When CuAlS2 (I-42d) is measured, a = 5.336, c = 10.444 Å (chalcopyrite). According to optB86b-vdW, chalcopyrite CuAlS2 (I-42d) has a cell parameter a of 5.306 angstrom and a c-axis length of 10.506 angstrom.
According to revTPSS, NaCeP$_2$Se$_6$ (P2$_1$/c, #14) has a formation energy per atom of -0.8 eV/atom.
As measured, VPt2 (Immm) has a formation enthalpy of -111.6 kJ/mol (direct synthesis calorimetry at 1473 K). At the LDA level, MoPt2-type VPt$_2$ (Immm, #71) shows a formation energy per atom of -0.6 eV/atom.
When Li2In2GeSe6 (Cc) is measured, a = 12.723, b = 7.453, c = 12.67 Å (single crystal, 296 K, single-crystal diffraction, on the paper's own axes). According to r2SCAN0, Li$_2$In$_2$GeSe$_6$ (Cc, #9) has a cell parameter a of 12.812 angstrom, a unit-cell parameter b of 7.509 angstrom, a c-axis length of 12.732 angstrom and a lattice parameter β of 109.70 degrees.
Measurements on EuS (Fm-3m) find a bulk modulus of 60 GPa. According to LAK, rock salt EuS has a bulk modulus B of 55 GPa.
In the lab, FeS2 (Pa-3) shows an electronic permittivity of 21.32 (infrared reflectivity oscillator fit). At the HSE06 level, pyrite FeS$_2$ shows an electronic dielectric constant of 9.58.
According to r2SCANh, CsErZnSe$_3$ (Cmcm, #63) has a formation energy per atom of -1.7 eV/atom.
Measurements on GdPt2 (Fd-3m) find a formation enthalpy of -299.9 kJ/mol (powder, direct synthesis calorimetry). At the RPBE level, C15 GdPt$_2$ shows a formation energy per atom of -1.1 eV/atom.
According to PBE+D3, K$_2$PdSe$_{10}$ (Pbam, #55) has a V/N of 28 Å^3/atom.
According to r²SCAN, Mn$_3$Si (Fm-3m, #225) has a net spin moment of 0.2 μB per atom.
At the HSE06+D3 level, double perovskite Ca$_2$AlNbO$_6$ shows a V/N of 11 Å^3/atom.
Measurements on BiB3O6 (C2) find an electronic permittivity of 2.9 (monoclinic, single crystal, along b, 300 K, polarized IR reflectivity). At the r2SCAN0 level, alpha-BiB3O6 (C2) shows an electronic dielectric constant of 3.09.
When BaGe2 (I41/amd) is measured, the volume is 27.76 Å³/atom (diffraction). At the rev-vdW-DF2 level, ThSi2-type BaGe2 (I41/amd) shows a V/N of 28 Å^3/atom.
At the r2SCAN+D4 level, Ba4Ru3O10 (Cmce) shows a V/N of 15 Å^3/atom.
According to RPBE, Ba3NiSb2O9 (P63mc) has a spin magnetic moment μ$_S$ on the nickel atom of 1.49 μ_B.
In experiments on PdGa (P213), the formation enthalpy is -143.2 kJ/mol (powder, direct synthesis calorimetry). According to vdW-DF-cx, PdGa (P2$_1$3, #198) has a formation energy per atom of -0.7 eV/atom.